DFT results

intermetallic Zr6RuCu5 (No. 65) by r2SCAN meta-GGA → density of states at the Fermi level 0.84 per eV per atom
K2SbSe4Y (No. 10) by r2SCAN+rVV10 → K 3p PDOS per atom integrated over occupied states 6.0, normalized first moment of the occupied K 3p projected density of states about the VBM -13.64 eV, Y 4d PDOS per atom integrated over occupied states 1.7, Sb 5s PDOS per atom integrated over occupied states 1.9, normalized first moment of the occupied Sb 5s projected density of states about the VBM -7.84 eV, Sb 5p PDOS per atom integrated over occupied states 2.3
ordered Rb0.5Li0.5Te0.5S1.5 (No. 63) by r2SCAN+rVV10 → effective mass of electrons 0.15 m_e
O3PdSe (No. 11) by GW (G0W0@r2SCAN) → theoretical direct band gap 3.14 eV, renormalisation factor Z at the valence-band maximum 0.72, quasiparticle weight at the conduction band minimum 0.74, theoretical band gap in the presence of spin-orbit coupling 2.81 eV, theoretical smallest same-k valence-to-conduction gap with SOC 3.09 eV; vs expt.: O3PdSe (P21/m): optical gap 2.71 eV (nanostructure, 2 layers, UV-vis absorption)